Compound  Space group  System  Theory  Remark  Result  measured
CaCoMnGe2  I-4m2  +1% biaxial strain in the (001) plane  PET-OMat-S (machine-learned potential)  -  lowest optical phonon at the zone centre (negative if imaginary) 104.5 cm⁻¹  -
Mg2ZrO4  C2/m  -  HSE06+BSE  -  binding energy of the lowest direct exciton 0.878 eV; refractive index at 589 nm with excitons 1.945  -
Mg2In2S3Te2  P-3m1  -  DD-r2SCANH  -  calculated band gap 2.29 eV  -
VNi  P2/m  on the lattice of VRh  PBEsol  -  density of states within about 0.4 eV of the Fermi level 1.357 states/eV per atom; highest zone-centre vibration of the computed cell 239.4 cm⁻¹  -
MgCdIn  F-43m  -  HSE06  -  volume 25.5 Å³/atom  -
NbAgCoNi3  R3m  -  MACE-MPA-0 (machine-learned potential)  -  bulk modulus 203 GPa  -
Nb2S  P4/nmm  -  M06-SX  -  calculated band gap 0.00 eV  -
Ga2AlPAs2  Cm  -  MS-PBEl  doubtful  electron effective mass 0.22 m_e  -
Li2CaCd2Te4  C2/m  -  r2SCAN  -  mean distance from the Li site to its 10 nearest neighbours 3.673 Å  -
WMo2O8  P-3m1  -  PBEsol+DMFT  -  largest lasting moment of a d shell in the paramagnet 0.080 μB; largest instantaneous moment of a d shell 1.592 μB; mass enhancement of the quasiparticles 1.074  -
Rb2PdF2I2  Pmm2  -  RS-DDH  -  calculated band gap 2.86 eV  -
TaZrN  P4/nmm  -  PBEsol  -  elastic constant C33 272.3 GPa; elastic constant C44 44.78 GPa; Poisson's ratio (Hill average) 0.343; longitudinal speed of sound in a polycrystal 5.267 km/s; transverse speed of sound in a polycrystal 2.575 km/s; elastic Debye temperature 353.4 K  -
cobalt monoboride  Cmcm  +2.25% shear strain between [010] and [100]  MACE-MPA-0 (machine-learned potential)  -  lowest optical phonon at the zone centre (negative if imaginary) 193.9 cm⁻¹  -
Cs3BS2O  Pm  -  HLE16  doubtful  hole mass (harmonic mean over directions) 9.165 m_e  -
Cd2Zn2S3Se  Pm  on the lattice of Mg2Zn2S3Se  PBEsol  -  static dielectric constant 9.1  -
In5GaSb6  P31m  -  PET-MAD-S 1.6 (machine-learned potential)  -  formation energy -0.22 eV/atom  -
Al4BP5  R3m  -  TM  doubtful: it includes the strain energy of another functional's geometry  formation energy -0.33 eV/atom  -
Mg2Bi3As  C2  -  PET-OMat-S+D3(BJ) (machine-learned potential)  doubtful: it relaxed to a cell whose proportions differ from the given one's by over 8%  volume 27.6 Å³/atom  -
Na2SrGeBr6  R3  -  PET-OMAD-S (machine-learned potential)  without LO-TO splitting  highest zone-center phonon 164 cm-1  -
BaSr2Cd  I4/mmm  -  PBEsol  -  formation energy -0.16 eV/atom  -
MgZnO2  P-3m1  -0.5% uniaxial strain along [0001]  DD-r2SCANH  -  calculated smallest direct gap 4.872 eV  MgZnO2 (alloy, P63mc): band gap 4.5 eV (film)
AgMnSe2  I-42d  -  LDA  not the ground state  magnetic moment 0.00 μB/atom  -
Pt2B  Pnnm  -  PET-OMat-S (machine-learned potential)  -  bulk modulus 226 GPa  -
In2SnSe4  C2/m  -  PET-OMAD-S (machine-learned potential)  -  bulk modulus 42 GPa  -
B4PAsSb2  I-42m  -  LDA  -  electron effective mass 0.30 m_e  -
ReIn  P6/mmm  -  r2SCAN  -  volume 20.4 Å³/atom  -
CuAlO2  Pna21  -  HSE06  -  formation energy -2.04 eV/atom  -
IrPdO4  Cmmm  -  r2SCAN  -  lattice constant a 6.359 Å; lattice constant b 6.375 Å; lattice constant c 3.185 Å; density 9.327 g/cm³; mean distance to the nearest neighbour 1.949 Å; mean distance from Pd to its 6 nearest neighbours 2.020 Å  -
Ni2P  I4/mcm  at 8 GPa  LDA  -  density of states within about 0.2 eV of the Fermi level 0.649 states/eV per atom  -
scandium tantalate  C2/c  -  HSE06+BSE  -  binding energy of the lowest direct exciton 0.497 eV; energy of the lowest bright exciton 5.197 eV; refractive index at 589 nm with excitons 2.298  -
TaCr2  Fd-3m  +0.75% biaxial strain in the (111) plane  r2SCAN+SOC  -  volume 13.7 Å³/atom  unstrained TaCr2 (P63/mmc): volume 14.11 Å³/atom (diffraction)
BaAg2Sn  R-3m  -  LDA  -  density of states within about 0.2 eV of the Fermi level 0.334 states/eV per atom; mean Fermi velocity 6.829 10⁵ m/s  -